{"formula": "AlN, layered hexagonal, buckling suppressed by constraint, Ge dopant on 18.8% and compensating V_cation on 6.25% of cation sites", "case": "σ = 0, single SQS configuration, Al36Ge9N48", "xc": "HSE06 on r2SCAN+rVV10 geometries", "remark": "this method missed its lab check", "calculated band gap (counting any defect levels) [eV]": 3.55}
{"formula": "the gas-phase protolysis MoH2Cp2 + CH3OH → MoH2(CH3O)Cp + CpH", "xc": "transition-state theory with Eckart tunneling on ωB97M-V//ωB97X-D3(BJ)", "remark": "this method missed its lab check on rates", "log10 of the reaction probability per collision (100 °C, high-pressure limit)": -29.3, "log10 of the reaction probability per collision (200 °C, high-pressure limit)": -24.3, "log10 of the reaction probability per collision (300 °C, high-pressure limit)": -21.0, "log10 of the reaction probability per collision (400 °C, high-pressure limit)": -18.6}
{"formula": "the gas-phase dissociative electron attachment e⁻ + CF2ClI → CF2I⁻ + Cl", "xc": "PBE0-D3(BJ)//ωB97X-D3(BJ)", "remark": "not checked against measurements", "thermochemical threshold energy at 0 K [eV]": 1.04}
{"formula": "otherwise H-passivated (110) surface of Ge", "case": "gain peak (mostly the symmetric Si-H stretch of SiH3 bonded to Ge) in the infrared difference spectrum (after less before, reacting groups only, field normal to the surface, 20 cm-1 line width) of the step SiH4(g) → SiH3* + H* (at two bonded surface atoms (bare Ge and bare Ge)), supercell cross-section 1.4 nm²", "xc": "r2SCAN+rVV10", "remark": "the product may have lower forms", "harmonic wavenumber [cm-1]": 2195}
{"formula": "polar Pca2₁ ZrO2 with cation-site fractions of 3.12% Gd and 3.12% Ta", "case": "fully relaxed, one Zr30GdTaO64 special quasirandom structure (SQS), single-domain, x_1 along the long axis and x_3 along P, with P referenced to fluorite", "xc": "r2SCAN+rVV10", "clamped-ion piezoelectric constant e33 [C/m²]": 0.66, "internal-strain part of the piezoelectric constant e33 [C/m²]": -2.39, "clamped-ion elastic constant C33 [GPa]": 422}
{"formula": "cleavage of the Nb–O bond by HF in water for the NbO(OH)2-ONbO(OH)2 cluster model of Nb2O5", "case": "explicit solvation by 3 further H2O, 1 mol dm⁻³ etchant, mechanism in which the metal first coordinates the new ligand", "xc": "PBE0-D3(BJ)/SMD//B3LYP-D4", "remark": "this method missed its lab check; the change with temperature is unreliable; a lower path may exist; the metal has fewer neighbors than in many solids, so may react far more easily than its film; the metal may hold too few waters; ωB97M-V's barriers on metals are below measured ones; forms with a further bridge, which can be much lower, were left out", "log10 of the Eyring rate per bond in s⁻¹ (80 °C, 1 mol/L of etchant)": 2.6}
{"formula": "Cl-atom loss on electron ionization of gaseous MoCl5 (products: MoCl4⁺ + Cl + 2 e⁻)", "xc": "B2GP-PLYP-D3(BJ)//ωB97X-D3(BJ)", "remark": "not checked against measurements", "thermochemical threshold energy at 0 K [eV]": 10.62}
{"formula": "CH3NH* → CH3* + NH* step on the Si-terminated PtSi(011) surface, indexed with b < a < c", "xc": "r2SCAN+rVV10//rev-vdW-DF2", "remark": "the same calculation in rev-vdW-DF2 missed its lab check", "activation barrier from the adsorbed reactant [eV]": 2.88}
{"formula": "clean tungsten (110) surface", "case": "reaction [C6H13S]* + HfCp(NMe2)3 → NMe2* + [C6H13S]Hf(C5H5)(NMe2)2 (HfCp(NMe2)3 = (cyclopentadienyl)tris(dimethylamido)hafnium) at a full inhibitor layer of hexanethiol (bound by HexSH → C6H13S* + ½ H2; 6.1 per nm²), simulation cell cross-section 1.48 nm²", "xc": "r2SCAN+rVV10", "remark": "not checked against measurements; from a constrained structure, not a true saddle", "transition-state energy (relative to the separated reactants) [eV]": 13.58, "activation barrier (from the adsorbed state) [eV]": 14.02}
{"formula": "anosovite-type tantalum(V) nitride", "xc": "RPBE//rev-vdW-DF2", "remark": "not checked against measurements", "formation energy [eV/atom]": -0.88, "experimental value": "formation enthalpy = -849.8 kJ/mol (powder, high-temperature oxide melt drop solution calorimetry)"}
{"formula": "ZrSi2", "sg": "Cmcm", "xc": "rev-vdW-DF2", "volume [Å³/atom]": 16.7, "experimental value": "volume = 16.71 Å³/atom (diffraction)"}
{"formula": "wz-AlN:Ga,Y with 12.5% Ga and 12.5% Y as percentages of all cation sites", "case": "σ = 0, single SQS configuration, Al36Ga6Y6N48", "xc": "r²SCAN", "remark": "the same calculation in r2SCAN+rVV10 missed its lab check", "optical permittivity perpendicular to c": 4.74, "optical permittivity along c": 4.87}
{"formula": "splitting of chemisorbed CH3CCH into adsorbed CH3CC and a hydrogen adatom on Al-terminated RuAl(100)", "xc": "optB88-vdW//rev-vdW-DF2", "remark": "the same calculation in rev-vdW-DF2 missed its lab check", "energy of the transition state relative to the gas-phase reactant [eV]": -0.69}
{"formula": "gas-phase reaction MoHCp(CO)3 → MoH(CO)3 + Cp", "xc": "r2SCAN+rVV10//PBE0-D3(BJ)", "remark": "not checked against measurements", "reaction enthalpy at 298 K [kJ/mol]": 472.8}
{"formula": "indium zinc oxide (amorphous, 1 In per 1 Zn)", "case": "O atom (neighbours Zn at 1.96 Å (which has 4 O), Zn at 2.03 Å (4 O), In at 2.05 Å (5 O), In at 2.42 Å (3 O); 3.21 Å from the defect) at an O vacancy holding one H (charge -1; as H on metal; the missing O was bonded to 1 In and 3 Zn; nearest metals Zn at 1.8 Å, Zn at 2.1 Å, In at 2.2 Å, Zn at 2.4 Å and Zn at 3.3 Å)", "xc": "r2SCAN ΔSCF", "remark": "not checked against measurements; a learned potential made the glass; it may ionize in a larger cell; metals trap two of the electrons, and in HSE06 such forms are almost never as stable as charge +1; without the cell's charged background, about 0.2 eV higher per unit of positive charge", "core-level O 1s binding-energy shift (relative to its element's mean in the defect-free film) [eV]": 0.16}
{"formula": "monoclinic IGZO", "sg": "No. 10", "case": "fluorine at an interstitial site (F_{i}), Ga and Zn ordered in rows, charge +2, spin 3/2, about Cs symmetry, nucleus: O with 1 Ga at 1.90 Å and 2 Zn at 2.03 Å, with the most spin", "xc": "r2SCAN on HSE06 geometries", "quadrupole coupling eQVzz/h of ¹⁷O [MHz]": -7.33, "net spin on the atom (in its Voronoi cell) [electrons]": 0.536}
{"formula": "O vacancy close to the SiO2/GaN interface for the two polar orientations of GaN", "case": "5.9 Å into amorphous SiO2 from interface 2 (N face, (000-1), of GaN), site bonded to 2 Si", "xc": "HSE", "remark": "one site in one model", "net spin moment (charge state 0) [μB]": 0.00, "shortest distance across the vacancy, Si-Si (charge state 0) [Å]": 2.48}
{"formula": "hydrogen-terminated Si(001)-2×1 surface, in-plane strain −1.5% (positive = tensile)", "case": "neutral P atom on Si's site, periodic surface cell, 2.29 nm²", "xc": "r2SCAN+rVV10", "remark": "this method missed its lab check", "segregation energy from the ninth atomic layer to the sixth atomic layer (negative if favourable) [eV]": 0.01, "segregation energy from the ninth atomic layer to the top atomic layer, with that site's H gone to the gas as ½ H2 (negative if favourable) [eV]": -0.63}
{"formula": "scandium-doped wurtzite AlN (41.7% of cation sites) with dopants filling consecutive basal planes in turn", "case": "σ = 0, Al28Sc20N48 cell, lowest unconstrained +P → −P path found for 48 f.u.", "xc": "r2SCAN+rVV10", "remark": "not checked against measurements; its saddle is one of uniform reversal", "switching barrier [meV per formula unit]": 47.2}
{"formula": "OH adsorbed on Mo(110) precovered with 2.3 (Cp) per nm²", "case": "1.75 nm² cell", "xc": "rev-vdW-DF2", "shortest bond from adsorbate O to surface Mo [Å]": 2.15, "O-H bond length within the adsorbate [Å]": 0.97}
{"formula": "Cu at the Σ5 (210)[001] symmetric tilt grain boundary in fcc Ir", "case": "substituting for Ir, 6.05 solute atoms per nm²", "xc": "PBEsol+SOC + Landauer transport", "remark": "the same calculation in r2SCAN missed its lab check on pure metals' clean boundaries; may not be converged", "specific resistance added to the clean boundary's [fΩ m²]": 0.495, "specific resistance [fΩ m²]": 0.991, "mean electron reflection probability [%]": 66.0, "Landauer conductance per area [×10¹⁵ S/m²]": 0.6656}
{"formula": "amorphous indium gallium zinc oxide with an atomic ratio of In:Ga:Zn = 3:1:2", "case": "O atom (neighbours Zn at 1.97 Å (which has 4 O), Zn at 1.99 Å (5 O), Zn at 2.00 Å (4 O), Ga at 2.04 Å (5 O)), pristine structure from quench run 2, 1 eV line broadening, absolute energy scale set by the measured peak of ZnO", "xc": "LAK with a full core hole on r2SCAN geometries", "remark": "such values missed their lab check; a learned potential made the glass", "onset of the O K-edge absorption (where the cross-section reaches 0.25 Mb) [eV]": 532.26, "centroid of the O K-edge absorption (over 528 to 548 eV) [eV]": 538.84, "peak energy of the O K-edge absorption (1st of 4 peaks) [eV]": 534.6, "peak energy of the O K-edge absorption (2nd of 4 peaks) [eV]": 536.8, "peak energy of the O K-edge absorption (3rd of 4 peaks) [eV]": 538.3, "peak energy of the O K-edge absorption (4th of 4 peaks) [eV]": 546.5}
{"formula": "amorphous indium gallium zinc oxide with an atomic ratio of In:Ga:Zn = 3:1:1", "case": "O atom (bonded to 2 In and 2 Zn; 3.27 Å from the defect) at an O vacancy holding one H (charge -1; as H on metal; the missing O was bonded to 2 In and 1 Zn; nearest metals In at 1.6 Å, In at 2.1 Å, In at 2.2 Å, Zn at 2.6 Å and Zn at 3.1 Å)", "xc": "LAK on r2SCAN geometries", "remark": "such values missed their lab check; a learned potential made the glass; it may ionize in a larger cell; metals trap two of the electrons, and in HSE06 such forms are almost never as stable as charge +1", "quadrupole coupling C_Q of ¹⁷O [MHz]": -2.42}
{"formula": "glassy Ta2O5", "case": "reaction Ta-O + HF → Ta-F + H-O of one molecule with one Ta-O bond, mean from a sample of 3 typical bonds", "xc": "r2SCAN on r2SCAN+rVV10 geometries", "remark": "the same calculation in r2SCAN+rVV10 missed its lab check on reaction energies; a learned potential made the glass; the search is unsure in glasses with a metal; many such bonds gave no path; at some sites the attacked bond doesn't fully break", "reaction energy (from the free gas and the empty glass, negative if favourable) [eV]": 0.46}
{"formula": "orthorhombic zirconia", "sg": "No. 29", "case": "phosphorus at an interstitial site (P_{i})", "xc": "DD-RSH-CAM", "remark": "the guest may have taken a host atom's site; this charge state isn't settled", "distance from the P atom to its nearest neighbour, Zr (charge -3) [Å]": 2.40}
{"formula": "NbS → Nb + S (gas phase)", "xc": "r2SCAN-D4//ωB97X-D3(BJ)", "remark": "not checked against measurements", "bond dissociation energy at 0 K [eV]": 5.39}
{"formula": "amorphous In-Ga oxide (In:Ga = 1:5)", "case": "H atom (of a hydroxyl; nearest O at 0.978 and 1.73 Å; its O has Ga at 1.94 Å (which has 5 O), Ga at 2.16 Å (5 O)) at interstitial H (charge -1; as a hydroxyl; nearest metals Ga at 2.6 Å, Ga at 2.6 Å, Ga at 2.7 Å, Ga at 2.8 Å and Ga at 2.8 Å)", "xc": "LAK on r2SCAN geometries", "remark": "such values missed their lab check, which had only other elements; a learned potential made the glass; metals trap two of the electrons, and in HSE06 such forms are almost never as stable as charge +1; includes a lasting rearrangement of the glass", "quadrupole coupling C_Q of ²H [MHz]": 0.244, "field-gradient asymmetry η": 0.02}
{"formula": "gaseous BCl2(OSiMe3)", "case": "name: dichloro(trimethylsiloxy)borane", "xc": "r2SCAN-D4//ωB97X-D3(BJ)", "remark": "not checked against measurements", "vertical ionization energy [eV]": 9.84, "adiabatic ionization energy [eV]": 9.44}
{"formula": "gaseous Si(OH)(OtBu)2", "case": "name: bis(tert-butoxo)(hydroxo)silicon", "xc": "PBE0-D3(BJ)//ωB97X-D3(BJ)", "remark": "not checked against measurements", "vertical ionization energy [eV]": 7.26, "adiabatic ionization energy [eV]": 5.79, "vertical electron affinity [eV]": 0.27, "adiabatic electron affinity [eV]": 1.18, "anion vertical detachment energy [eV]": 2.04}
{"formula": "clean (100) surface of TiN", "case": "surface Ti atom (bonded to 5 N, and to Br of the adsorbate; level with the adsorbate-free surface's top heavy atom) beside reacted HBr (split into Br (on Ti) and H (on Ti)), adsorbed at an areal density of 0.86/nm²", "xc": "PBEsol ΔSCF on r2SCAN+rVV10 geometries", "remark": "its lab check passed, but had no case like this; its calibration, in a metal, may not carry over; other products may be lower", "core-level Ti 2p3/2 binding energy (from the Fermi level, calibrated to one measured line) [eV]": 455.13}
{"formula": "TaC", "sg": "Fm-3m", "case": "cleavage on the (111) plane, cut between atomic planes 1.29 Å apart, with C outermost on one side and Ta on the other", "xc": "r2SCAN+rVV10 on r2SCAN geometries", "remark": "not checked against measurements", "relaxed work of separation (both faces together, in the 1×1 cell) [J/m²]": 9.29, "rigid work of separation (both faces together, unrelaxed) [J/m²]": 10.87, "peak traction (in rigid separation, estimated at r2SCAN's peak opening) [GPa]": 72.0}
{"formula": "cyclo[C(CHCH)CHCHCHCH]* + O* → cyclo[C(CHC)CHCHCHCH]* + OH* on Ni(111)", "xc": "harmonic transition-state theory on RPBE//rev-vdW-DF2", "log10 of the forward rate constant in s⁻¹ (200 °C, per site at unit coverages)": -0.3, "log10 of the forward rate constant in s⁻¹ (300 °C, per site at unit coverages)": 2.0, "log10 of the forward rate constant in s⁻¹ (400 °C, per site at unit coverages)": 3.7, "log10 of the backward rate constant in s⁻¹ (300 °C, per site at unit coverages)": 3.6}